In the lab, PdErSb (F-43m) shows a band gap of 0.28 eV (polycrystal, Arrhenius slope of high-temperature resistivity). PBE+D3 predicts that MgAgAs-type PdErSb (remark: 4f levels left out) has a theoretical band gap of 0.22 eV.
Measurements on PdMn (Pm-3m) find a volume of 15.63 Å³/atom (diffraction). r2SCAN+D4 predicts that cubic PdMn (space group Pm-3m, #221) has a volume of 14.6 Å³/atom.
Experimentally, Be2SiO4 (R-3) has a band gap of 8.5 eV (single crystal, 300 K, estimate from VUV reflection and luminescence excitation spectra). HSE06+D3 gives Be2SiO4 (space group R-3) a theoretical band gap of 8.02 eV.
Measurements on Ni3Ti (P63/mmc) find a formation enthalpy of -175 kJ/mol (solution calorimetry in liquid Al). optB86b-vdW predicts that D024 Ni$_3$Ti has a formation energy of -0.51 eV/atom.
In experiments on BiAgP2Se6 (R-3), the band gap is 1.4 eV (powder, 295 K, diffuse reflectance). HISS gives rhombohedral BiAgP$_2$Se$_6$ (space group R-3, #148) (based on the r²SCAN-rVV10 crystal structure) a theoretical band gap of 2.35 eV.
CAM-B3LYP gives orthorhombic silicon diselenide (based on the r²SCAN-rVV10 crystal structure) a theoretical least direct gap of 5.67 eV.
Experiment gives SmScO3 (Pnma) a band gap of 5.55 eV (film, ellipsometry). PBE+D3 gives perovskite samarium scandate (remark: 4f levels left out) a theoretical least direct gap of 4.45 eV.
In experiments on KNiF3 (Pm-3m), the bulk modulus is 83.41 GPa (perovskite, 298 K, isothermal, ultrasonic pulse). BEEF-vdW gives perovskite potassium nickel trifluoride (space group Pm-3m, #221) a bulk modulus of 68 GPa.
B3LYP gives orthorhombic palladium diselenide (remark: it relaxed far from the starting structure) a formation energy of -0.40 eV/atom.
Experimentally, MoO3 (Pnma) has a band gap of 2.8 eV (powder, diffuse reflectance). vdW-DF3-opt2 gives α-molybdenum trioxide (space group Pnma, #62) a theoretical band gap of 1.76 eV.
revPBE+D3 predicts that orthorhombic CaZrO3 (space group Pnma) has an elastic constant C33 of 250 GPa, an elastic constant C44 of 80.8 GPa and an elastic constant C66 of 91.3 GPa.
Experimentally, Hg3Tl2Te4 (C2/c) has an optical gap of 0.9 eV (at an unstated temperature). G0W0@r2SCAN predicts that monoclinic Hg$_3$Tl$_2$Te$_4$ (space group C2/c, #15) (based on the r²SCAN-rVV10 crystal structure) has a theoretical least direct gap of 1.42 eV.
As measured, SnNb2O6 (C2/c) has a band gap of 2.4 eV. GGA-PBEsol gives SnNb2O6 (space group C2/c) a theoretical band gap of 1.72 eV.
In the lab, NbI5 (phase not stated) shows a formation enthalpy of -270 kJ/mol (298 K). r2SCAN+D3 predicts that NbI5 (space group P-1) has a formation energy of -0.52 eV/atom.
Measurements on TiSe2 (P-3m1) find a volume of 21.80 Å³/atom (diffraction). revPBE gives 1T-titanium diselenide (remark: it relaxed far from the starting structure) a volume of 33.5 Å³/atom.
As measured, AlBr3 (P21/c) has a volume of 34.16 Å³/atom (293 K, diffraction). vdW-DF-cx predicts that AlBr3 (space group P21/c) has a volume of 33.2 Å³/atom.
r²SCAN predicts that beta-magnesium molybdate (space group C2/m, #12) has a cohesive energy of 5.61 eV per atom.
Experiment gives LaSi (Pnma) a = 8.38, b = 3.99, c = 6.02 Å (diffraction, on the paper's own axes). r²SCAN gives FeB-type lanthanum monosilicide a lattice constant a of 8.505 Å, a lattice constant b of 4.011 Å and a lattice constant c of 6.074 Å.
When ZnO (P63mc) is measured, the volume is 11.80 Å³/atom (diffraction). MS2 predicts that wurtzite zinc oxide (space group P6$_3$mc, #186) has a volume of 11.8 Å³/atom.
r2SCANh predicts that CsGdCdSe3 (space group Cmcm) has a spin moment of Gd of 7.02 μB.
Measurements on WOCl4 (I4) find a = 8.48, c = 3.99 Å. r²SCAN gives tetragonal tungsten oxytetrachloride (space group I4, #79) a lattice constant a of 8.829 Å and a lattice constant c of 3.932 Å.
In experiments on NiSe2 (Pa-3), the formation enthalpy is -0.376 eV per atom (give or take 0.044, at 298 K). PET-OMat (a learned potential that was trained on PBE), at its own relaxed structure and not DFT's predicts that pyrite-type nickel diselenide (space group Pa-3, #205) has a formation energy of -0.23 eV/atom.
RPBE predicts that hexagonal Bi$_2$Ge$_3$O$_9$ (space group P6$_3$/m, #176) has an isotropic shear modulus of 21.5 GPa, an isotropic Young's modulus of 48.4 GPa, an isotropic Poisson's ratio of 0.123, an elastic constant C11 of 62.7 GPa, an elastic constant C12 of -0.6 GPa and an elastic constant C13 of 7.2 GPa.
Experiment gives InMnNi2 (Fm-3m) a = 6.071 Å (L2_1, X-ray diffraction). optB88-vdW predicts that cubic InMnNi$_2$ (space group Fm-3m, #225) has a lattice constant a of 6.045 Å.
In the lab, Cu2Cs3I5 (Pnma) shows a = 10.174, b = 11.653, c = 14.362 Å (diffraction, on the paper's own axes). r²SCAN predicts that orthorhombic Cu$_2$Cs$_3$I$_5$ (space group Pnma, #62) has a lattice constant a of 10.295 Å, a lattice constant b of 11.753 Å and a lattice constant c of 14.432 Å.
When MgAl2O4 (Fd-3m) is measured, the C44 is 153 GPa (spinel, single crystal). PBE0 gives normal spinel magnesium aluminate an elastic constant C33 of 284 GPa, an elastic constant C44 of 154 GPa and an elastic constant C66 of 154 GPa.
r²SCAN predicts that monoclinic Nb$_2$CuTl$_3$Se$_{12}$ (space group P2$_1$/c, #14) has a cohesive energy of 3.51 eV per atom.
When EuKPSe4 (P21/m) is measured, the volume is 29.30 Å³/atom (173 K, diffraction). r²SCAN gives monoclinic EuKPSe$_4$ (space group P2$_1$/m, #11) a volume of 29.5 Å³/atom.
Measurements on ZrCo (Pm-3m) find a formation enthalpy of -71.6 kJ/mol (298 K, direct synthesis calorimetry). r²SCAN predicts that CsCl-type zirconium cobalt has a formation energy of -0.32 eV/atom.
In experiments on FeF2 (amorphous), the saturation moment per atom is 1.3 μB (film, approximate; saturated at high field, below 21 K, magnetization). r2SCAN+D3 predicts that rutile iron(II) fluoride (remark: D3 may have made this false; in its own antiferromagnetic order) has a net magnetic moment of 0.00 μB/atom.
In the lab, CaSe (Fm-3m) shows a formation enthalpy of -368.2 kJ/mol (single crystal, 298 K). PBE+D3 gives rock-salt CaSe (space group Fm-3m) a formation energy of -2.10 eV/atom.
HSEsol predicts that monoclinic Ta$_2$Ba$_3$Se$_9$ (space group P2$_1$/c, #14) has a formation energy of -1.47 eV/atom.